DFT-r2SCAN gives Ca2Tb3Si3 (space group #63) (remark: 4f moments left out) a magnetic moment of 0.11 Bohr magnetons per atom.
r2SCAN+D4 predicts that Si(CN)Cl3 (space group R3m) has a volumetric mass density of 1.66 g/cm³ and a formation energy ΔE_cp relative to the most competing phases of 340 meV atom⁻¹.
r2SCAN+U gives Rb2InCrF6 (space group #225) a largest atomic magnetic moment of 2.43 μ_B, a volume magnetization μ_0M of 0.00 T and an E(lowest non-FM order) − E(FM) of -2 meV per magnetic atom.
DFT-r2SCAN gives Nb3Cu2As4 (space group #160) a magnetic moment of 0.00 Bohr magnetons per atom.
DFT-r2SCAN gives YHf4Ga4As (space group #59) a rigidity modulus of 75 GPa and a Young's modulus of 184 GPa.
r2SCAN+rVV10 gives K2InCl3 (space group #65) a volume per atom of 26.4 Å3/atom.
r2SCAN+U predicts that Mn2V5O8 (space group #12) has a volume per atom of 10.9 Å3/atom.
r2SCAN+U+rVV10 gives Co3TeO6 (space group R3) (remark: the magnetic order is undecided) a magnetic moment of 0.00 Bohr magnetons per atom.
DFT-r2SCAN gives Ca2ZnP2 (space group #36) a volume per atom of 21.9 Å3/atom.
DFT-r2SCAN predicts that NaAgTe (space group #194) has a volume per atom of 26.4 Å3/atom.
DFT-PBE predicts that 3R β-diindium triselenide has a volume per atom of 28.3 Å3/atom. In the lab, it shows a volume of 27.85 Å³/atom (diffraction).
DFT-r2SCAN gives CsCrF4 (space group P-62m) a volume per atom of 17.2 Å3/atom. In experiments on CsCrF4 (P-62m), the volume is 17.28 Å³/atom (293 K, diffraction).